{"compound": "SrNiCuSi", "space_group": "#186", "method": "r2SCAN", "average volume per atom [A^3/atom]": 18.9}
{"compound": "EuGe2-type BaSi₂", "expt.": "volume = 25.20 Å³/atom (diffraction)", "method": "PBEsol", "average volume per atom [A^3/atom]": 24.4}
{"compound": "Pb₃CdTe₄", "space_group": "#12", "method": "HSE06", "average volume per atom [A^3/atom]": 32.9}
{"compound": "Sc₂AgGa₃", "space_group": "#25", "system": "at 16 GPa", "method": "r2SCAN", "average volume per atom [A^3/atom]": 15.7}
{"compound": "PdAg", "space_group": "#187", "method": "EAM (force field)", "average volume per atom [A^3/atom]": 15.8}
{"compound": "W2TaVC2", "space_group": "Cm", "method": "PBEsol", "average volume per atom [A^3/atom]": 12.3}
{"compound": "Pd₄AuIn", "space_group": "#12", "method": "HSE06", "average volume per atom [A^3/atom]": 16.1}
{"compound": "La2PtAu", "space_group": "R-3m", "method": "r2SCAN+SOC", "average volume per atom [A^3/atom]": 28.5}